Formula	Symmetry	Case	Method	Result	experiment
SrBi2O6	P-31m	-	HSE06	calculated least direct gap 2.95 eV	-
MgTe	P42/mnm	-	HSEsol	calculated least direct gap 3.27 eV; calculated band gap with spin-orbit coupling 3.02 eV; density 3.65 g/cm³; energy above competing phases 34 meV/atom	MgTe (F-43m): band gap = 3.67 eV (2 K), band gap = 3.5 eV (quoted in the Experimental column of Table 1); MgTe (wurtzite, P63mc): density = 3.85 g/cm³
RbAgO2	Cmcm	-	r²SCAN	calculated least direct gap 1.83 eV	-
KLi2PS4	I-42m	-	HSE06	calculated least direct gap 3.58 eV; density 2.04 g/cm³; energy above competing phases -5 meV/atom	-
Rb2PtI6	Fm-3m	-	HSE06	calculated least direct gap 1.05 eV	band gap = 1.33 eV (powder)
CaMg2F6	P-31m	-	HSE06	calculated least direct gap 9.57 eV; density 2.96 g/cm³; energy above competing phases 11 meV/atom	-
Mn5O4F2	P-4m2	-	r2SCAN+U	calculated least direct gap 1.30 eV	-
KU2O6	P4/nmm	-	r2SCAN+U	calculated least direct gap 1.58 eV	-
LuAl3SbSe5	P-31m	-	HSE06	calculated least direct gap 1.65 eV	-
cubic double perovskite Rb2NaBiF6	-	-	HSEsol	calculated least direct gap 6.39 eV; density 4.78 g/cm³; energy above competing phases 21 meV/atom	-
LiSr2NI2	P-3m1	-	HSE06	calculated least direct gap 3.08 eV	-
K2LiCuF6	Fm-3m	-	HSE06	calculated least direct gap 4.03 eV	-
WMoF6	P4/mmm	-	r2SCAN+U	calculated least direct gap 3.53 eV	-
Cs3PO4	Pmmn	-	PBE	calculated least direct gap 3.70 eV	-
KNbS2	P63/mmc	-	HSE06	calculated least direct gap 1.65 eV	-
K3O(NO2)	I4cm	-	HSE06	calculated least direct gap 1.39 eV	-
KCN	Cc	-	HSE06	calculated least direct gap 6.90 eV	-
HfIBr2	Pm	-	HSEsol	calculated least direct gap 0.92 eV; density 5.44 g/cm³; energy above competing phases 2 meV/atom	-
double perovskite Ba2NiMoO6	-	-	HSE06	calculated least direct gap 3.74 eV	-
HgIF	P4/nmm	-	r2SCAN+D3	calculated least direct gap 0.88 eV	-
RbSbF6	R-3	-	HSE06	calculated least direct gap 7.77 eV	-
RbAgAl2S4	I-4	-	HSE06	calculated least direct gap 3.27 eV	-
CaCO2(SO4)	C2	-	HSE06	calculated least direct gap 7.10 eV; density 2.14 g/cm³; energy above competing phases 71 meV/atom	-
NaNi2TeO6	C2	-	r²SCAN	calculated least direct gap 0.71 eV	-
RbCrSe	P4/nmm	-	HSE06	calculated least direct gap 0.31 eV	-
CsCuO2	C2/c	non-spin-polarized	r2SCAN+U	calculated least direct gap 1.73 eV	-
Ba2Sr(PO4)2	R3m	-	HSE06	calculated least direct gap 7.33 eV	-
Ba3BiBr3	Pm-3m	-	HSE06	calculated least direct gap 1.48 eV	-
Ba3CdTe4	I-43m	-	PBE	calculated least direct gap 1.48 eV	-
Rb2AgVCl6	C2/m	-	HSE06	calculated least direct gap 2.65 eV	-
LuOF	R-3m	-	HSE06+D3	calculated least direct gap 6.59 eV; density 8.61 g/cm³; energy above competing phases 122 meV/atom	-
GaRuO4	P21/c	-	HSE06	calculated least direct gap 1.81 eV; density 6.33 g/cm³	-